Computed values

| Crystal | Space group | System | Method | Remark | Result | observed |
|---|---|---|---|---|---|---|
| chalcopyrite silver gallium disulfide | - | space group Cc before optimization | HSE06@PBE | - | calculated minimum direct band gap 2.168 eV | band gap = 2.67 eV (powder, UV-visible diffuse reflectance) |
| columbium carbide | Fm-3m, #225 | in the unit cell of HfC | r²SCAN | - | calculated band gap E_g 0.00 eV | unstrained NbC (Fm-3m): band gap = 0 eV (a metal, no gap) |
| hcp elemental magnesium | P63/mmc, #194 | - | PET-OMat-S (machine-learned potential) | - | frequency of the lowest Γ-point optical mode (negative values denote imaginary frequencies) 130.9 cm⁻¹ | - |
| MgZn3S2Se2 | P3m1 | -0.75% uniaxial strain along [0001] | GGA-PBE | - | unit-cell parameter a 3.996 angstrom; cell parameter along the c axis 13.02 angstrom; mass density 4.081 g/cm³; average nearest-neighbor distance 2.422 angstrom; min. Se–1NN distance 2.459 angstrom; longest Se–neighbour distance in the first coordination sphere 2.514 angstrom | - |
| In3AlP2N2 | Ima2, #46 | - | PET-MAD-S 1.6 (machine-learned potential) | - | relative energy vs. Amm2 ordering -39.83 meV atom⁻¹ | - |
| delta-GaSe | P63mc | - | DFT-LDA | - | calculated band gap E_g 0.73 eV | GaSe (P63mc): band gap = 3.5 eV (film, 1 layer, 77 K, scanning tunnelling spectroscopy) |
| B1 ytterbium(II) telluride | - | - | GGA-PBE | doubtful | cell volume per atom 32.0 Å³/atom | volume = 32.31 Å³/atom (diffraction) |
| MgZnO2 | R-3m, #166 | (0001) in-plane biaxial strain of +2%, no out-of-plane cell relaxation | revPBE+D3(BJ) | - | calculated minimum direct band gap 2.771 eV | MgZnO2 (alloy, P63mc): band gap = 4.5 eV (film) |